First-principles data

* Sc2CF2 [R-3m]: r2SCAN+D3(BJ) theoretical band gap 1.23 eV
* LiCuAl2Te4 [I-4]: GW (G₀W₀@r2SCAN) theoretical band gap 2.60 eV
* HfCuSn [P4/nmm]: r²SCAN lattice constant a 3.989 Å, lattice constant c 7.013 Å, density 10.74 g/cm³, mean distance to the nearest neighbour 2.700 Å
* AgHgAlTe3 [Cm]: TM theoretical band gap 0.35 eV
* PtCuGa [P63/mmc]: MACE-MPA-0 (machine-learned potential) formation energy -0.37 eV per atom
* Hg2SnSiP4 [I-4]: LDA (remark: doubtful: it includes the strain energy of another functional's geometry) formation energy -0.05 eV per atom
* LaPbO2Cl [P21/m]: SevenNet-0+D3(BJ) (machine-learned potential) volume 22.1 Å³ per atom
* Zr4CN3 [Cmmm]: r2SCAN+SOC density of states within about 0.2 eV of the Fermi level 0.290 states/eV per atom
* HfCu3S4 [I-42m]: vdW-DF3-opt2 density of states within about 0.2 eV of the Fermi level 1.044 states/eV per atom
* CeAgO [P4/nmm]: HSE06 theoretical band gap 0.00 eV
* Pb3Te4 [R-3m]: LDA (remark: doubtful: it includes the strain energy of another functional's geometry) formation energy -0.19 eV per atom
* Ba3TaNbO8 [R3m]: PBEsol highest zone-centre vibration of the computed cell 867.0 cm⁻¹
* strontium peroxide [Cmcm], -3% strain along [100], no Poisson relaxation: GAM energy relative to the unstrained cell 3.820 meV/atom, uniaxial stress, positive in tension -1.806 GPa
* InGaS2 [I4/mcm]: PET-OMAD-S (machine-learned potential) shear modulus (Hill average) 25.15 GPa, Young's modulus (Hill average) 61.44 GPa, elastic constant C11 69.61 GPa, elastic constant C12 25.51 GPa, elastic constant C13 7.81 GPa, elastic constant C33 111.3 GPa
* Al5Ga [Cmmm]: PBEsol (remark: without LO-TO splitting) highest zone-center phonon 313 cm⁻¹
* 1T-vanadium diselenide [P-3m1], (0001)-plane biaxial strain: +1.6%, cell clamped out of plane: PBEsol density of states within about 0.2 eV of the Fermi level 0.574 states/eV per atom, mean Fermi velocity 2.314 10⁵ m/s, spin polarisation near the Fermi level 19.84 %, largest spin moment on one atom 0.842 μB
* Os3Al [Fm-3m]: AM05 volume 13.9 Å³ per atom
* SnPbGe2 [Pmc21]: PBEsol lowest optical phonon at the zone centre (negative if imaginary) 24.59 cm⁻¹
* Sr2CdO3 [Immm]: DD-r2SCANH theoretical band gap 4.00 eV
* TiRhCuPb [F-43m]: revTPSS volume 15.7 Å³ per atom
* 3R-molybdenum ditelluride [R3m]: rVV10 (remark: doubtful) lattice thermal conductivity along the c axis at 300 K 2.366 W/(m K); vs experiment: MoTe2 (P63/mmc): thermal conductivity 2.5 W/(m K) (single crystal, along c, 300 K, TDTR)
* TlCdRhCl6 [P312]: LDA hole mass (harmonic mean over directions) 4.108 m_e
* RbK2InCl4 [P2/m], +0.75% (001) biaxial strain: PET-OMat-S (machine-learned potential) energy relative to the unstrained cell 0.285 meV/atom, mean in-plane stress, positive in tension 0.177 GPa
* InAl2SeS2 [C2/m]: rVV10 theoretical band gap 1.40 eV